β-ZrNCl, 2D sheet, 1L nanosheet
functional: r²SCAN
E_vac − E_VBM: 6.94 eV

GeTe, (11-20) film, about 8 Å thick, with Sn for the outermost Ge
functional: DFT-LDA
E_vac − E_VBM: 4.47 eV

SnPtS4 (P2/m, monoclinic), 2D sheet, 3 layers thick
functional: DFT-LDA
E_vac − E_VBM: 6.13 eV

ferroelectric LiNbO3, (11-20) facet, 10.4-Å-thick slab
functional: GGA-PBE
E_vac − E_VBM: 6.69 eV

rutile MnF2, (001) facet, 8.3-Å-thick slab
functional: GGA-PBEsol
remark: not the ground state
E_vac − E_VBM: 4.24 eV

Sc3Al2N5 (Immm), (010) surface, 8.9 Å film
functional: r²SCAN
E_vac − E_VBM: 4.02 eV

α-quartz SiO2, (0001) facet, 5.5-Å-thick slab
functional: PBE+D3
E_vac − E_VBM: 8.42 eV
lab value: SiO2 (amorphous): ionisation energy 9.4 eV

In3PAsSb (Cm, monoclinic), (010) facet, 8.7-Å-thick slab
functional: GGA-PBE
E_vac − E_VBM: 4.86 eV

Sc3In2N5 (Immm), (010) surface, 9.1 Å film
functional: GGA-PBE
E_vac − E_VBM: 3.95 eV

MoSeTe (P-3m1, trigonal), 2D sheet, 3 layers thick
functional: rSCAN
remark: doubtful
E_vac − E_VBM: 4.38 eV

ordered ZnS0.5Se0.5 (R3m, rhombohedral), (11-20) facet, 5.8-Å-thick slab
functional: DFT-LDA
E_vac − E_VBM: 5.83 eV

BeO (P42/mnm), (100) surface, 11.5 Å film
functional: r²SCAN
E_vac − E_VBM: 7.18 eV

RuGeS (Pmn21), (100) surface, 7.4 Å film
functional: GGA-PBE
E_vac − E_VBM: 4.53 eV

CaPbS2 (R-3m, rhombohedral), (11-20) facet, 6.1-Å-thick slab
functional: HSE06@PBE
E_vac − E_VBM: 4.25 eV

rutile (TiO2), (001) facet, 7.4-Å-thick slab
functional: HSE
E_vac − E_VBM: 6.65 eV
lab value: ionisation energy 7.36 eV (single crystal, (001) face, photoelectron spectroscopy)

GeSb2S2Te2 (R3m, rhombohedral), 2D sheet, 1L nanosheet
functional: rev-vdW-DF2
remark: doubtful
E_vac − E_VBM: 5.18 eV

In2AlAs3 (I-4m2, tetragonal), (100) facet, 6.3-Å-thick slab
functional: GGA-PBE
E_vac − E_VBM: 4.98 eV

ordered In0.75Ga0.25Se (Pm, monoclinic), 2D sheet, 2 layers thick
functional: PBE+D3(BJ)
remark: doubtful
E_vac − E_VBM: 5.69 eV

SnBiSbTe4, 2D sheet
functional: HSE
E_vac − E_VBM: 5.06 eV

InAlO3 (R3m), (11-20) surface, 4.9 Å film
functional: WC
E_vac − E_VBM: 6.13 eV

Y2O3 (R-3c), (0001) surface, 7.5 Å film
functional: GGA-PBEsol
E_vac − E_VBM: 4.24 eV

ordered MoS1.5Se0.5 (P2/m, monoclinic), 2D sheet, 1L nanosheet
functional: r²SCAN
remark: doubtful
E_vac − E_VBM: 5.72 eV

ScHO2 (Cmc2_1, orthorhombic), 2D sheet, 2 layers thick
functional: r2SCAN+D3(BJ)
E_vac − E_VBM: 5.57 eV

InGaAl2P4 (P3m1, trigonal), (11-20) facet, 7.8-Å-thick slab
functional: SCAN
E_vac − E_VBM: 5.87 eV

Ca2PbF6 (P-3m1), (10-10) surface, 10.4 Å film
functional: GGA-PBE
E_vac − E_VBM: 6.82 eV

C, substitutional Li dopant in a sheet, x_Li = 3.12%
functional: r2SCAN+rVV10
remark: doubtful
E_vac − E_VBM: 3.45 eV

Bi2O2Se (I4/mmm, tetragonal), (101) facet, 3.7-Å-thick slab
functional: GGA-PBEsol
E_vac − E_VBM: 5.15 eV
lab value: Bi2O2Se (I4/mmm): ionisation energy 5.1 eV (n-type, valence band level)

ScAlN2 (R-3m), (11-20) surface, 6.1 Å film
functional: WC
E_vac − E_VBM: 3.68 eV

CaF2, (010) slab, t ≈ 7 Å, outermost F atoms replaced with Br
functional: GGA-PBE
E_vac − E_VBM: 7.65 eV

Sr2ZrTiO6 (I4/m, tetragonal), (100) facet, 5.7-Å-thick slab
functional: GGA-PBE
E_vac − E_VBM: 5.39 eV

1T-HfSe2 (P-3m1), sheet, 4 layers
functional: HSE06@PBE
E_vac − E_VBM: 5.86 eV

NaMgAs (P4/nmm), (100) surface, 10.9 Å film
functional: GGA-PBEsol
E_vac − E_VBM: 4.23 eV